Crystal, Symmetry, Case, Functional, Result, measured
Cl, "Pbca, orthorhombic", -, HSE06+D3, length of lattice vector a 7.699 angstrom; b-axis length 7.936 angstrom; lattice constant c 8.563 angstrom; crystallographic density Dx 1.800 g cm⁻³; nearest-neighbor distance averaged over all atoms 1.970 angstrom; shortest Cl–neighbor distance in the first coordination shell 1.970 angstrom, "Cl2 (solid, Cmce): density = 2030 kg/m³ (solid at low temperature)"
EuPd5, P6/mmm, +1% biaxial strain in the (0001) plane, PBEsol, length of lattice vector a 5.339 angstrom; lattice constant c 4.345 angstrom; crystallographic density Dx 10.59 g cm⁻³; nearest-neighbor distance averaged over all atoms 2.733 angstrom; shortest Pd–neighbor distance in the first coordination shell 2.664 angstrom; longest center-to-vertex distance in the Pd coordination polyhedron 2.670 angstrom, -
LuGa2Al2, I4/mmm, +2% biaxial strain in the (001) plane, r2SCAN, length of lattice vector a 4.139 angstrom; crystallographic density Dx 6.536 g cm⁻³; nearest-neighbor distance averaged over all atoms 2.623 angstrom; shortest Ga–neighbor distance in the first coordination shell 2.403 angstrom; longest center-to-vertex distance in the Ga coordination polyhedron 2.574 angstrom; relative change in the (001) interplanar spacing -1.761 %, -
Ge2Sb4SeTe7, "Pm, monoclinic", -, r²SCAN+rVV10, length of lattice vector a 7.297 angstrom; b-axis length 4.218 angstrom; lattice constant c 14.16 angstrom; crystallographic density Dx 6.209 g cm⁻³; nearest-neighbor distance averaged over all atoms 2.946 angstrom; angle between the a and c axes of the conventional cell 100.0 °, -
Cu3PS4, "P-43m, cubic", -, PBEsol, length of lattice vector a 5.116 angstrom; crystallographic density Dx 4.339 g cm⁻³; nearest-neighbor distance averaged over all atoms 2.164 angstrom, -
Al5Ni4Co, "P3m1, trigonal", at 4 GPa, PBEsol, length of lattice vector a 2.683 angstrom; lattice constant c 19.50 angstrom; crystallographic density Dx 5.858 g cm⁻³; nearest-neighbor distance averaged over all atoms 2.403 angstrom; shortest Ni–neighbor distance in the first coordination shell 2.385 angstrom; longest center-to-vertex distance in the Ni coordination polyhedron 2.683 angstrom, -
C4H12I4N2, P-1, -, HSE06+D3, length of lattice vector a 6.466 angstrom; b-axis length 7.577 angstrom; lattice constant c 8.217 angstrom; crystallographic density Dx 3.021 g cm⁻³; nearest-neighbor distance averaged over all atoms 1.361 angstrom; shortest C–neighbor distance in the first coordination shell 1.088 angstrom, "a = 6.519, b = 7.495, c = 8.131 Å (single crystal, 295 K, single-crystal X-ray diffraction, on the paper's own axes)"
Bi2Sc2Sb2Te9, "Cm, monoclinic", at 1 GPa, r²SCAN+D3(BJ), length of lattice vector a 20.66 angstrom; b-axis length 4.210 angstrom; lattice constant c 14.24 angstrom; crystallographic density Dx 6.602 g cm⁻³; nearest-neighbor distance averaged over all atoms 2.931 angstrom; shortest Sc–neighbor distance in the first coordination shell 2.904 angstrom, -
PbBPO5, "P3121, trigonal", -, r2SCAN, length of lattice vector a 6.921 angstrom; lattice constant c 6.880 angstrom; crystallographic density Dx 5.742 g cm⁻³; nearest-neighbor distance averaged over all atoms 1.618 angstrom; shortest P–neighbor distance in the first coordination shell 1.503 angstrom; longest center-to-vertex distance in the P coordination polyhedron 1.581 angstrom, "a = 6.851, c = 6.821 Å (diffraction)"
GaTlSSe, "P63mc, hexagonal", +1.2% uniaxial strain along [11-20], HSE06+D3, length of lattice vector a 3.825 angstrom; lattice constant c 16.48 angstrom; crystallographic density Dx 6.078 g cm⁻³; nearest-neighbor distance averaged over all atoms 2.514 angstrom; shortest Ga–neighbor distance in the first coordination shell 2.392 angstrom; longest center-to-vertex distance in the Ga coordination polyhedron 2.619 angstrom, -
HfTi3O8, C2/m, -, r2SCAN, length of lattice vector a 9.284 angstrom; b-axis length 6.059 angstrom; lattice constant c 4.661 angstrom; crystallographic density Dx 5.701 g cm⁻³; nearest-neighbor distance averaged over all atoms 1.966 angstrom; angle between the a and c axes of the conventional cell 90.40 °, -
Hf2RuPdP2, Fdd2, -, HSE06, length of lattice vector a 8.414 angstrom; b-axis length 8.410 angstrom; lattice constant c 11.78 angstrom; crystallographic density Dx 9.983 g cm⁻³; nearest-neighbor distance averaged over all atoms 2.542 angstrom, -